First-principles data

compound; symmetry; case; lab value; functional; remark; result
Li2SbNbO6; R-3; +2% uniaxial strain along [11-20]; -; DFT (PBEsol); -; "a 5.168 Å; c 13.63 Å; mass density 5.074 g/cm^3; average nearest-neighbor distance ⟨dNN⟩ 1.978 Å; shortest Nb–neighbor distance in the first coordination shell 1.977 Å; d_max from Nb to its first coordination shell 1.989 Å"
InGaSeTe; P-6m2; -; -; PBE+D3(BJ); doubtful: the gap is so narrow that the bands may be inverted; hole effective mass (harmonic mean over directions) 0.077 m_e
Ag3Cu3In2; Pmm2; -; -; DFT (PBEsol); -; volume per atom 16.5 A^3/atom
BiAsSb6Se12; Pm; +1% biaxial strain in the (001) plane; -; PBE+D3(BJ); -; "d_max from Bi to its first coordination shell 2.976 Å; strain perpendicular to the (001) plane -1.051 %"
hafnium(IV) silicate; Cmmm; -; HfSiO4 (hafnon (zircon structure), I41/amd): formation enthalpy = -2050.6 kJ/mol (298 K, drop solution calorimetry); DFT (PBE); -; E_form -2.92 eV per atom
Ag3Cu3Sn2; Pmm2; -1% biaxial strain in the (100) plane; -; DFT (PBEsol); -; "a 4.541 Å; lattice parameter b 5.743 Å; c 4.908 Å; mass density 9.752 g/cm^3; average nearest-neighbor distance ⟨dNN⟩ 2.722 Å; shortest Sn–neighbor distance in the first coordination shell 2.699 Å"
Zn2Cd2Se3Te; P3m1; -; -; DFT (PBEsol); without LO-TO splitting; top zone-centre optical mode 224 cm-1
SnWS2Se2; P-6m2; -; -; vdW-DF-cx; -; density of states within about 0.2 eV of the Fermi energy 0.328 states/eV per atom
Co2PBr; P-6m2; -0.5% biaxial strain in the (0001) plane; -; DFT (PBEsol); -; "⟨vF⟩ 2.117 10⁵ m/s; strain energy per atom 0.523 meV atom⁻¹; ⟨σ∥⟩ (tension positive) -1.304 GPa"
RbCaCr4As4; P4/mmm; -; -; DFT (PBE); -; highest spin magnetic moment among all atomic sites 2.420 μ_B
GeBiInTe4; I-4m2; -; -; PET-OMat-S (machine-learned potential); without LO-TO splitting; top zone-centre optical mode 149 cm-1
cubic strontium zirconium trioxide; Pm-3m; +3% biaxial strain in the (111) plane; unstrained SrZrO3 (Pnma): volume = 13.79 Å³/atom (diffraction); WC; -; volume per atom 14.7 A^3/atom
SnSc2Te4; -; nanosheet; -; r2SCAN meta-GGA; -; conduction band minimum below the vacuum level 4.52 eV
ReSSe; P-6m2; on the lattice of WSSe; -; r2SCAN+rVV10; -; "density of states within about 0.2 eV of the Fermi energy 0.680 states/eV per atom; spin polarization around the Fermi energy 31.16 %; highest spin magnetic moment among all atomic sites 0.740 μ_B"
ThMn12-type Be12Ti; -; -; -; DFT (PBEsol); -; E_form -0.15 eV per atom
CaMn4BiO7; C2; -; -; r2SCAN meta-GGA; -; highest spin magnetic moment among all atomic sites 4.310 μ_B
BaNbO3; P63/mmc; -; -; SevenNet-l3i5 (machine-learned potential); -; "G_VRH 43.99 GPa; VRH-averaged elastic modulus E 116.7 GPa; second-order elastic constant C11 166.2 GPa; second-order elastic constant C12 76.57 GPa; second-order elastic constant C13 79.86 GPa; second-order elastic constant C33 204.2 GPa"
Ta4NbC5; I4/mmm; -; -; DFT (PBE); -; density of states within about 0.2 eV of the Fermi energy 0.324 states/eV per atom
fcc elemental tantalum; -; -; Ta (P-421m): volume = 18.41 Å³/atom (diffraction); DFT-LDA; -; volume per atom 17.6 A^3/atom
Sc3TiAl2O9; P4/mmm; -; -; DFT (PBE); doubtful; density of states within about 0.4 eV of the Fermi energy 0.221 states/eV per atom
MgCoO2; Cm; -; -; DFT (PBE); not the ground state; E_form -1.61 eV per atom
M'-yttrium orthotantalate; -; -1.5% biaxial strain in the (001) plane; -; MACE-MPA-0 (machine-learned potential); -; "strain energy per atom 4.012 meV atom⁻¹; ⟨σ∥⟩ (tension positive) -3.518 GPa"
3C-carborundum; F-43m; -1.5% uniaxial strain along [110]; unstrained SiC (F-43m): volume = 10.35 Å³/atom (diffraction); r2SCAN meta-GGA; -; volume per atom 10.3 A^3/atom
MgSc2Ga2; P4/mbm; +1% biaxial strain in the (001) plane; unstrained MgSc2Ga2 (P4/mbm): volume = 20.07 Å³/atom (293 K, diffraction); DFT (PBEsol); -; volume per atom 19.5 A^3/atom
pyrite-type platinum dibismuthide; Pa-3; -; -; DFT (PBEsol); -; lowest optical phonon frequency at Γ (imaginary shown as negative) 41.45 cm-1
Ti3Ge; Pm-3n; -; -; DFT (PBEsol); -; E_form -0.47 eV per atom
SrHfNi2Sb2; R3m; -; -; BLYP; -; E_form -0.57 eV per atom
hcp Ni; P63/mmc; -; Ni (Fm-3m): volume = 10.94 Å³/atom (293 K, diffraction); revPBE; -; volume per atom 11.0 A^3/atom
Re2S3Se; Pm; on the lattice of W2S3Se; -; PBE+D3(BJ); -; density of states within about 0.4 eV of the Fermi energy 0.402 states/eV per atom
SnReS3Se; P3m1; +2.4% uniaxial strain along [0001]; -; SCAN; -; calculated band gap 0.00 eV
Tl6Sb5Bi; P-4m2; -2% uniaxial strain along [100]; -; SevenNet-0 (machine-learned potential); -; volume per atom 39.5 A^3/atom
ZnCuO2; P4/mmm; -; -; MACE-MPA-0 (machine-learned potential); -; bulk elastic modulus 181 GPa